Simulation summary

VAg2KS4 in Pma2, orthorhombic by r²SCAN+rVV10 -> formation energy per atom -0.75 eV per atom
UFeBa2O6 in Fm-3m, cubic by DFT-PBE -> largest atom-resolved magnetic moment 3.47 μB, saturation magnetic polarisation J_s 0.37 T, magnitude of the spin polarisation P at the Fermi energy 34 %, ferromagnetic stabilization energy relative to the lowest competing magnetic order 10 meV per magnetic atom
SnZnBa in P63/mmc, hexagonal by r²SCAN+rVV10 -> magnetization M 0.00 μB per atom
La3Li4Ge4 in Immm, orthorhombic by DFT-r2SCAN -> density ρ 5.16 g/cm3, energy relative to the most stable decomposition products -7 meV per atom, cohesive energy E_c 3.82 eV per atom, DOS at E_F 0.28 per eV per atom
HgLiPO4 in P-421m, tetragonal by r²SCAN+rVV10 -> shear modulus μ 29 GPa, Young's modulus of elasticity 80 GPa
Sc2Si2B in Immm by DFT-r2SCAN -> density ρ 3.50 g/cm3, energy relative to the most stable decomposition products 371 meV per atom, cohesive energy E_c 5.14 eV per atom, DOS at E_F 0.29 per eV per atom
PtRaI6 in P42/m, tetragonal by r²SCAN+rVV10 -> density ρ 5.97 g/cm3, energy relative to the most stable decomposition products 25 meV per atom, cohesive energy E_c 2.92 eV per atom
SrCaCu4S4 in P2/m by r²SCAN+rVV10 -> formation energy per atom -1.10 eV per atom
CdGd2Se4 in Fd-3m, cubic by DFT-r2SCAN -> calculated minimum direct energy gap 1.06 eV
Fe3TiN in P4/mmm, tetragonal by DFT-PBE -> formation energy per atom -0.56 eV per atom
Fe2ZrP2 in Pnma, orthorhombic by DFT-r2SCAN -> density ρ 6.97 g/cm3, cohesive energy E_c 5.18 eV per atom
TiCo3O5 in C2, monoclinic by r²SCAN+U -> density ρ 5.45 g/cm3
GaSeBr in Pnnm, orthorhombic by DFT-r2SCAN -> ε_elec from r2SCAN 4.94
alpha-SrGeO3 by DFT-r2SCAN -> calculated electronic band gap 4.13 eV [measured: band gap = 5.2 eV (optical transmission)]
Pt2MgCs2Se4 in Fmmm, orthorhombic by HSEsol -> magnetization M 0.00 μB per atom
NiKBr3 in P63/mmc, hexagonal, compare: mixture by PBE against the same mixture -> PBE energy relative to the mixture of competing phases 26 meV per atom
NaSrFe2O6 in Fm-3m by DFT-r2SCAN -> volume 10.7 Å³ per atom
YbRbI3 in Pnma, orthorhombic by DFT-HSE06 -> calculated minimum direct energy gap 3.25 eV
AlRu2GdC in Cmcm, orthorhombic by DFT-r2SCAN -> volume 15.8 Å³ per atom
RbAuCl3 in C2/m by DFT-HSE06 -> calculated electronic band gap 0.90 eV
HfZnN2 in P2/m, monoclinic by DFT-r2SCAN -> formation energy per atom -1.10 eV per atom
Mn3Cr3BP2 in P-62m, hexagonal by DFT-PBE -> largest atom-resolved magnetic moment 2.46 μB, saturation magnetic polarisation J_s 0.68 T, magnitude of the spin polarisation P at the Fermi energy 56 %, ferromagnetic stabilization energy relative to the lowest competing magnetic order 81 meV per magnetic atom
ScRbTe2 in R-3m, rhombohedral by DFT-r2SCAN -> formation energy per atom -1.47 eV per atom
CuLuS2 in Pnma, orthorhombic by DFT-HSE06 -> calculated electronic band gap 2.67 eV
cubic perovskite HgCsF3 in Pm-3m, cubic by r²SCAN+rVV10 -> formation energy per atom -2.25 eV per atom
NaCaAs in Pnma by r²SCAN+rVV10 -> volume 24.1 Å³ per atom
SnLiAs in P63mc, hexagonal by DFT-r2SCAN -> formation energy per atom -0.38 eV per atom
Na3RbO2 in P21/m, monoclinic by DFT-r2SCAN -> volume 15.6 Å³ per atom
SnInNb6 in Pm-3, cubic by DFT-PBE -> magnetization M 0.00 μB per atom
Ga2Co4FeW in I41/amd, tetragonal by DFT-r2SCAN -> largest atom-resolved magnetic moment 3.09 μB, saturation magnetic polarisation J_s 0.97 T, magnitude of the spin polarisation P at the Fermi energy 100 %, ferromagnetic stabilization energy relative to the lowest competing magnetic order 108 meV per magnetic atom
chalcopyrite AlCuS2 in I-42d, tetragonal by DFT-r2SCAN -> hole effective mass in the heaviest direction 1.93 m_e, DOS effective mass m_d* for holes 1.52 m_e, energy separation between the highest and second-highest valence bands at the VBM k-point 0.17 eV, smallest separation ΔE_min to the next band for near-edge hole states 0.09 eV [measured: hole mass = 1.1 m_e (single crystal, heavy holes, topmost valence band V1, from exciton translation mass 1.0-1.3, exciton reflectivity analysis)]
OsF5 in C2221, orthorhombic by r²SCAN+rVV10 -> magnetization M 0.00 μB per atom